AuSn2 [C2/c], (001) surface, 10.7 Å film; r2SCAN; average nearest-neighbor distance 2.773 Å; distance between the top and bottom atomic planes of the slab 9.005 Å; smallest interatomic separation 2.719 Å
KTlTe5 [Cm, monoclinic], lead-for-thallium substitution, 1 of 4 replaced; PBEsol; substitution energy E_sub -0.08 eV
KInCl3 [R3, rhombohedral]; PBEsol; single-crystal elastic constant C13 15.55 GPa; single-crystal elastic constant C33 18.76 GPa; single-crystal elastic constant C44 8.98 GPa; Poisson's ratio (Voigt–Reuss–Hill average) 0.356
TaTi3Si2Ge2 [Pmm2, orthorhombic], molybdenum-for-tantalum substitution, 1 of 4 replaced; LDA; density of electronic states g(E) within roughly 0.4 eV on either side of the Fermi level 0.608 states/eV per atom
ZrIrP(10-10) [P-62m, hexagonal], 11.0-Å-thick slab; r2SCAN; average nearest-neighbor distance 2.449 Å; distance between the top and bottom atomic planes of the slab 10.02 Å; smallest interatomic separation 2.285 Å
Sc9Ga3O2 [P-3m1, trigonal], aluminum-for-gallium substitution (site 2 of 2), 1 of 6 replaced; r2SCAN+SOC; substitution energy E_sub 0.35 eV
BaPtZn [P63/mmc, hexagonal], neutral vacancy on the barium sublattice (site 2 of 2), 36-atom simulation cell, with respect to the elemental phases; PBEsol; ΔEf 2.92 eV
La8Bi2As3PTe2 [C2/m]; PET-OMAD-S (machine-learned potential); GH 20.66 GPa; E_VRH 55.69 GPa; maximum phonon frequency at Γ (simulation cell) 209.0 cm^-1; mixing energy relative to La4BiAs2Te and La4BiP2Te in the P2/m structure 0.693 meV/atom; Poisson's ratio (Voigt–Reuss–Hill average) 0.348; isotropic aggregate VP 3.614 km/s
Hf3ZrS7Se [P3m1], I substituting for S (site 1 of 7), 1 in 28; LDA (remark: doubtful: it includes the strain energy of another functional's geometry); substitution energy E_sub 0.37 eV
CaGa2SnO6 [R-3, rhombohedral]; SevenNet-0 (machine-learned potential); enthalpy of formation -2.08 eV/atom
Zr2S [P63/mmc], Sn substituting for Zr, 1 in 16; AM05; density of electronic states g(E) within roughly 0.4 eV on either side of the Fermi level 0.571 states/eV per atom
PbSnSeTe [Pmm2, orthorhombic], neutral vacancy on the tin sublattice (next to 4 Se and 2 Te), 32-atom simulation cell, with respect to the elemental phases; MACE-MPA-0 (machine-learned potential); ΔEf 0.76 eV
nickel disulfide (NiS2) [P21/c, monoclinic]; PBEsol+DMFT; largest long-lived d-shell local moment in the paramagnetic state 0.092 μB; largest instantaneous d-shell moment m_inst 0.997 μB; mass enhancement factor 1.306
Ir4Ni [I4/m, tetragonal]; PET-OMat-S (machine-learned potential); bulk modulus 303 GPa
Sr6TeSe2I6 [C2/m, monoclinic]; MACE-MPA-0+D3(BJ) (machine-learned potential); GH 9.23 GPa; E_VRH 24.28 GPa; maximum phonon frequency at Γ (simulation cell) 158.2 cm^-1; mixing energy relative to Sr2TeI2 and Sr2SeI2 in the R-3m structure 4.730 meV/atom; Poisson's ratio (Voigt–Reuss–Hill average) 0.316
LaAg2Al2(100) [I4/mmm, tetragonal], 4.5-Å-thick slab; r2SCAN+D4; work function 3.86 eV
Mg4Ga2N(110) [I41/amd, tetragonal], 4.5-Å-thick slab; HSE06 (remark: doubtful: it includes the strain energy of another functional's geometry); surface energy per unit area 1.12 J/m²
Ti4Pd2Si3Ge [Amm2]; PBEsol; density of electronic states g(E) within roughly 0.4 eV on either side of the Fermi level 0.602 states/eV per atom; GH 98.21 GPa; E_VRH 245.9 GPa; maximum phonon frequency at Γ (simulation cell) 463.2 cm^-1; mixing energy relative to Ti2PdSi2 and Ti2PdGe2 in the P4/mbm structure 2.070 meV/atom; Poisson's ratio (Voigt–Reuss–Hill average) 0.252
RbAlPH [P63mc], (11-20) surface, 4.0 Å film; HSE06; E_vac − E_VBM 4.13 eV
Mn5Ga6 [Immm]; SevenNet-l3i5 (machine-learned potential); enthalpy of formation -0.17 eV/atom
Y2Sc3AlN6 [Pm, monoclinic], neutral vacancy on the nitrogen sublattice (site 3 of 6), 24-atom simulation cell; HSE06; calculated widest gap in the density of states around EF 0.877 eV; calculated E_LUMO − E_HOMO 0.000 eV
rock-salt scandium monosulfide [Fm-3m, cubic], germanium-for-scandium substitution, 1 of 16 replaced; r2SCAN+SOC; density of electronic states g(E) within roughly 0.4 eV on either side of the Fermi level 0.489 states/eV per atom
YCuSb2(100) [P4/nmm, tetragonal], 10.6-Å-thick slab; TASK; density of electronic states g(E) within roughly 0.2 eV on either side of the Fermi level 0.329 states/eV per atom
VFe2Ni [P4/mmm], neutral Ni vacancy, 32-atom cell, from the pure elements; r2SCAN (remark: doubtful); ΔEf 2.23 eV
Sc2SbS [R-3m, rhombohedral], selenium-for-sulfur substitution, 1 of 7 replaced; r2SCAN; density of electronic states g(E) within roughly 0.4 eV on either side of the Fermi level 0.439 states/eV per atom
Ca3GaN [Pm-3m, cubic], neutral vacancy on the nitrogen sublattice, 35-atom simulation cell, with respect to the elemental phases; LDA; ΔEf 2.26 eV
Cu2SiSe4 [I-42m], (101) surface, 14.2 Å film; PBEsol+DMFT; largest long-lived d-shell local moment in the paramagnetic state 0.029 μB; largest instantaneous d-shell moment m_inst 0.436 μB; mass enhancement factor 1.010
RbLaMo2O8 [P4/nnc, tetragonal], calcium-for-rubidium substitution, 1 of 4 replaced; HSE06; calculated widest gap in the density of states around EF 4.670 eV; calculated E_LUMO − E_HOMO 0.000 eV
Ti4MoIr5(110) [P4/mmm, tetragonal], 8.1-Å-thick slab; r2SCAN; work function 4.43 eV
Ti2Sn [I4/mmm, tetragonal]; LDA; atomic volume 17.2 Å³/atom [measured: Ti2Sn (P63/mmc): volume = 17.81 Å³/atom (diffraction)]
Chevrel-phase YMo6S8; HSE03; density of electronic states g(E) within roughly 0.4 eV on either side of the Fermi level 0.324 states/eV per atom
SrTiSn3 [P63/mmc, hexagonal], niobium-for-titanium substitution, 1 of 6 replaced; r2SCAN+SOC; density of electronic states g(E) within roughly 0.4 eV on either side of the Fermi level 0.511 states/eV per atom